Within r2SCAN+U, Ca2MnRhO6 in P21/m (remark: may be too low, without LO-TO splitting) is found to have an upper limit of the phonon spectrum of 638 cm-1.

K2PtSe2 in Immm, no. 71 was studied in r2SCAN+rVV10, where its upper limit of the phonon spectrum equals 233 cm-1, its ωLO,max at Γ equals 233 cm-1, its mean phonon frequency equals 130 cm-1, its Debye temperature θD from the average phonon frequency equals 249 K, its maximum phonon gap width Δω_max equals 0 cm-1 and its phonon zero-point energy EZP equals 24.1 meV atom⁻¹.

monoclinic La2NiMnO6 was studied in r2SCAN+U, where its upper limit of the phonon spectrum equals 678 cm-1, its mean phonon frequency equals 325 cm-1, its Debye temperature θD from the average phonon frequency equals 624 K, its maximum phonon gap width Δω_max equals 32 cm-1, its phonon zero-point energy EZP equals 60.5 meV atom⁻¹ and its constant-volume specific heat (Cv, 298 K) equals 0.408 J/g·K.

Cs2Se3 in Cmc2_1, no. 36 was studied in r2SCAN+rVV10, where its upper limit of the phonon spectrum equals 253 cm-1, its ωLO,max at Γ equals 253 cm-1, its mean phonon frequency equals 93 cm-1, its Debye temperature θD from the average phonon frequency equals 179 K, its maximum phonon gap width Δω_max equals 108 cm-1 and its phonon zero-point energy EZP equals 17.3 meV atom⁻¹.

Within r2SCAN, Ag4MnGe2S7 in Cc, no. 9 is found to have an upper limit of the phonon spectrum of 424 cm-1, an ωLO,max at Γ of 422 cm-1, a mean phonon frequency of 183 cm-1, a Debye temperature θD from the average phonon frequency of 352 K, a maximum phonon gap width Δω_max of 19 cm-1 and a phonon zero-point energy EZP of 34.1 meV atom⁻¹.

Within r2SCAN, Mg3Nb2O8 in Cmce is found to have an upper limit of the phonon spectrum of 891 cm-1, an ωLO,max at Γ of 891 cm-1, a mean phonon frequency of 393 cm-1, a Debye temperature θD from the average phonon frequency of 753 K, a maximum phonon gap width Δω_max of 122 cm-1 and a phonon zero-point energy EZP of 73.0 meV atom⁻¹.

CdSO4·H2O in P2_1/c, no. 14 was studied in r2SCAN, where its upper limit of the phonon spectrum equals 3344 cm-1, its ωLO,max at Γ equals 3344 cm-1, its mean phonon frequency equals 737 cm-1, its Debye temperature θD from the average phonon frequency equals 1414 K, its maximum phonon gap width Δω_max equals 1557 cm-1 and its phonon zero-point energy EZP equals 137.0 meV atom⁻¹.

Within r2SCAN, KNH2SO3 in Pbcm, no. 57 is found to have an upper limit of the phonon spectrum of 3492 cm-1, an ωLO,max at Γ of 3492 cm-1, a mean phonon frequency of 789 cm-1, a Debye temperature θD from the average phonon frequency of 1514 K, a maximum phonon gap width Δω_max of 1797 cm-1 and a phonon zero-point energy EZP of 146.8 meV atom⁻¹.

BaCdP2O7 in P-1, no. 2 was studied in r2SCAN, where its upper limit of the phonon spectrum equals 1224 cm-1, its ωLO,max at Γ equals 1224 cm-1, its mean phonon frequency equals 454 cm-1, its Debye temperature θD from the average phonon frequency equals 871 K, its maximum phonon gap width Δω_max equals 161 cm-1 and its phonon zero-point energy EZP equals 84.5 meV atom⁻¹.

Cu2InGaS4 in I-42m, no. 121 was studied in r2SCAN, where its upper limit of the phonon spectrum equals 370 cm-1, its ωLO,max at Γ equals 364 cm-1, its mean phonon frequency equals 203 cm-1, its Debye temperature θD from the average phonon frequency equals 390 K, its maximum phonon gap width Δω_max equals 69 cm-1 and its phonon zero-point energy EZP equals 37.8 meV atom⁻¹.

Within r2SCAN, MgCrSe2 in P4/mmm, no. 123 is found to have an upper limit of the phonon spectrum of 299 cm-1, a mean phonon frequency of 157 cm-1, a Debye temperature θD from the average phonon frequency of 301 K, a maximum phonon gap width Δω_max of 0 cm-1, a phonon zero-point energy EZP of 29.2 meV atom⁻¹ and a constant-volume specific heat (Cv, 298 K) of 0.404 J/g·K.

Within r2SCAN, PrP5 in P21/m (remark: may be too low, without LO-TO splitting) is found to have an upper limit of the phonon spectrum of 500 cm-1.

Within r2SCAN, BiInO3 in Pnma, no. 62 is found to have an upper limit of the phonon spectrum of 595 cm-1, an ωLO,max at Γ of 595 cm-1, a mean phonon frequency of 271 cm-1, a Debye temperature θD from the average phonon frequency of 519 K, a maximum phonon gap width Δω_max of 10 cm-1 and a phonon zero-point energy EZP of 50.3 meV atom⁻¹.

Within r2SCAN, Gd3BiO7 in Cmcm, no. 63 is found to have an upper limit of the phonon spectrum of 696 cm-1, a mean phonon frequency of 298 cm-1, a Debye temperature θD from the average phonon frequency of 571 K, a maximum phonon gap width Δω_max of 0 cm-1, a phonon zero-point energy EZP of 55.3 meV atom⁻¹ and a constant-volume specific heat (Cv, 298 K) of 0.284 J/g·K.

Within r2SCAN, SrAl2As2O7 in R32, no. 155 is found to have an upper limit of the phonon spectrum of 1087 cm-1, an ωLO,max at Γ of 1087 cm-1, a mean phonon frequency of 399 cm-1, a Debye temperature θD from the average phonon frequency of 766 K, a maximum phonon gap width Δω_max of 212 cm-1 and a phonon zero-point energy EZP of 74.3 meV atom⁻¹.

BaVF7 in P2_1/m, no. 11 was studied in r2SCAN, where its upper limit of the phonon spectrum equals 716 cm-1, its ωLO,max at Γ equals 716 cm-1, its mean phonon frequency equals 296 cm-1, its Debye temperature θD from the average phonon frequency equals 568 K, its maximum phonon gap width Δω_max equals 68 cm-1 and its phonon zero-point energy EZP equals 55.1 meV atom⁻¹.

PbReO4Cl in Pmn2_1, no. 31 was studied in r2SCAN, where its upper limit of the phonon spectrum equals 1021 cm-1, its ωLO,max at Γ equals 1007 cm-1, its mean phonon frequency equals 316 cm-1, its Debye temperature θD from the average phonon frequency equals 606 K, its maximum phonon gap width Δω_max equals 489 cm-1 and its phonon zero-point energy EZP equals 58.7 meV atom⁻¹.

Within r2SCAN, BaSnTeO6 in P-31c, no. 163 is found to have an upper limit of the phonon spectrum of 692 cm-1, an ωLO,max at Γ of 692 cm-1, a mean phonon frequency of 364 cm-1, a Debye temperature θD from the average phonon frequency of 698 K, a maximum phonon gap width Δω_max of 81 cm-1 and a phonon zero-point energy EZP of 67.7 meV atom⁻¹.

Within r2SCAN+U, ZnMnTi2O6 in R3, no. 146 is found to have an upper limit of the phonon spectrum of 742 cm-1, an ωLO,max at Γ of 734 cm-1, a mean phonon frequency of 360 cm-1, a Debye temperature θD from the average phonon frequency of 690 K, a maximum phonon gap width Δω_max of 0 cm-1 and a phonon zero-point energy EZP of 66.9 meV atom⁻¹.

ZnVO3 in Pnma, no. 62 was studied in r2SCAN+U, where its upper limit of the phonon spectrum equals 755 cm-1, its ωLO,max at Γ equals 755 cm-1, its mean phonon frequency equals 351 cm-1, its Debye temperature θD from the average phonon frequency equals 674 K, its maximum phonon gap width Δω_max equals 20 cm-1 and its phonon zero-point energy EZP equals 65.3 meV atom⁻¹.

In4Se5S in C2/m, no. 12 was studied in r2SCAN+rVV10 (remark: has imaginary modes; may be too low, without LO-TO splitting), where its upper limit of the phonon spectrum equals 233 cm-1.

P3-NaVS2 was studied in r2SCAN (remark: may be too low, without LO-TO splitting), where its upper limit of the phonon spectrum equals 382 cm-1.

ZnIn2Se4 in I-4 was studied in r2SCAN+rVV10, where its upper limit of the phonon spectrum equals 239 cm-1, its ωLO,max at Γ equals 239 cm-1, its mean phonon frequency equals 141 cm-1, its Debye temperature θD from the average phonon frequency equals 270 K, its maximum phonon gap width Δω_max equals 21 cm-1 and its phonon zero-point energy EZP equals 26.2 meV atom⁻¹.

Within r2SCAN, LuPd2Sn in Fm-3m is found to have an upper limit of the phonon spectrum of 156 cm-1, a mean phonon frequency of 97 cm-1, a Debye temperature θD from the average phonon frequency of 185 K, a maximum phonon gap width Δω_max of 0 cm-1, a phonon zero-point energy EZP of 18.0 meV atom⁻¹ and a constant-volume specific heat (Cv, 298 K) of 0.193 J/g·K. As measured, it has a Debye temperature of 246 K (cubic L21 Heusler, ceramic, calorimetric, relaxation calorimetry).

Y2Ti2O5Te2 in I4/mmm was studied in r2SCAN+rVV10 (remark: may be too low, without LO-TO splitting), where its upper limit of the phonon spectrum equals 797 cm-1.

CsCl-type CsI in Pm-3m was studied in r2SCAN+rVV10, where its upper limit of the phonon spectrum equals 92 cm-1, its ωLO,max at Γ equals 92 cm-1, its mean phonon frequency equals 54 cm-1, its Debye temperature θD from the average phonon frequency equals 104 K, its maximum phonon gap width Δω_max equals 0 cm-1 and its phonon zero-point energy EZP equals 10.1 meV atom⁻¹. Measurements on CsI (Pm-3m) find a zone-centre LO phonon of 85 cm⁻¹ (CsCl type, infrared reflectivity oscillator fit) and a Debye temperature of 116.4 K (CsCl type, 286 K, from elastic constants, Hill average from single-crystal constants, ultrasonic pulse).

Within r2SCAN, CuGa3P2Se2 in P-4m2, no. 115 is found to have an upper limit of the phonon spectrum of 391 cm-1, an ωLO,max at Γ of 383 cm-1, a mean phonon frequency of 203 cm-1, a Debye temperature θD from the average phonon frequency of 389 K, a maximum phonon gap width Δω_max of 63 cm-1 and a phonon zero-point energy EZP of 37.7 meV atom⁻¹.

Within r2SCAN+U, Cu2FeAsO6 in P1 is found to have an upper limit of the phonon spectrum of 705 cm-1, an ωLO,max at Γ of 705 cm-1, a mean phonon frequency of 361 cm-1, a Debye temperature θD from the average phonon frequency of 692 K, a maximum phonon gap width Δω_max of 0 cm-1 and a phonon zero-point energy EZP of 67.1 meV atom⁻¹.

Within r2SCAN, Gd2Hf2O5S2 in I4/mmm, no. 139 is found to have an upper limit of the phonon spectrum of 958 cm-1, an ωLO,max at Γ of 955 cm-1, a mean phonon frequency of 288 cm-1, a Debye temperature θD from the average phonon frequency of 552 K, a maximum phonon gap width Δω_max of 78 cm-1 and a phonon zero-point energy EZP of 53.5 meV atom⁻¹.

Within r2SCAN, Ta4Ir5Sb5 in I-4, no. 82 is found to have an upper limit of the phonon spectrum of 232 cm-1, an ωLO,max at Γ of 232 cm-1, a mean phonon frequency of 152 cm-1, a Debye temperature θD from the average phonon frequency of 292 K, a maximum phonon gap width Δω_max of 0 cm-1 and a phonon zero-point energy EZP of 28.3 meV atom⁻¹.

Within r2SCAN, BaHfF6 in Cmme, no. 67 (remark: has imaginary modes) is found to have an upper limit of the phonon spectrum of 568 cm-1.

Within r2SCAN, NaCdVO4 in Cmcm is found to have an upper limit of the phonon spectrum of 960 cm-1, an ωLO,max at Γ of 960 cm-1, a mean phonon frequency of 340 cm-1, a Debye temperature θD from the average phonon frequency of 652 K, a maximum phonon gap width Δω_max of 265 cm-1 and a phonon zero-point energy EZP of 63.2 meV atom⁻¹.